[r²SCAN] Yb4Sb2O [I4/mmm]: cell volume per atom = 24.6 Å³/atom
[r²SCAN] KBaAsO4 [Pnma]: cell volume per atom = 16.9 Å³/atom
[r2SCAN+D4] AsSBr [P21/c]: cell volume per atom = 26.7 Å³/atom
[r²SCAN] Cd3Fe(SO4)4 [Pm]: cell volume per atom = 12.0 Å³/atom
[PBE] Mg2BeTeF4 [I-42d]: cell volume per atom = 22.6 Å³/atom
[PBE] SmRh [Pnma]: cell volume per atom = 22.4 Å³/atom [observed: SmRh (Pm-3m): volume = 20.78 Å³/atom (diffraction)]
[r²SCAN] LuZnGe [P63/mmc]: cell volume per atom = 19.0 Å³/atom
[PBE] ZrRuGe [Ima2]: cell volume per atom = 16.7 Å³/atom
[r²SCAN] LiSbS2 [Pmm2]: cell volume per atom = 22.9 Å³/atom
[r²SCAN] Mo2RuSb7 [I4/mmm]: cell volume per atom = 21.7 Å³/atom
[r²SCAN] Co3Zn [Pm-3m]: cell volume per atom = 11.4 Å³/atom
[HSE06] LiGaSi2N4 [Pc]: cell volume per atom = 9.9 Å³/atom
[r²SCAN] CaZrTeO6 [Pna21]: cell volume per atom = 12.8 Å³/atom
[PBE] TmScPt6B2 [P4mm]: cell volume per atom = 15.6 Å³/atom
[r2SCAN+rVV10] SrBiO2Cl [I41/amd]: cell volume per atom = 19.5 Å³/atom
[r²SCAN] Nb2B2H [Pmmn], NM calculation: cell volume per atom = 9.8 Å³/atom
[r²SCAN] Rb2AgTaS4 [Fddd]: cell volume per atom = 30.3 Å³/atom [observed: volume = 29.64 Å³/atom (diffraction)]
[r²SCAN] Y2Ni2Ga [Immm]: cell volume per atom = 18.4 Å³/atom
[r²SCAN] BaSi2-type barium digermanide: cell volume per atom = 30.6 Å³/atom [observed: BaGe2 (I41/amd): volume = 27.76 Å³/atom (diffraction)]
[PBE] SrPtBiH [P3m1]: cell volume per atom = 22.4 Å³/atom
[r²SCAN] delta-tungsten carbide: cell volume per atom = 10.4 Å³/atom [observed: volume = 10.38 Å³/atom (diffraction)]
[r²SCAN] LiNi3H5 [Cmcm]: cell volume per atom = 6.4 Å³/atom
[r²SCAN] Mg2MnNCl3 [P3m1]: cell volume per atom = 19.9 Å³/atom
[r²SCAN] Lu6NiTl2 [Immm]: cell volume per atom = 25.6 Å³/atom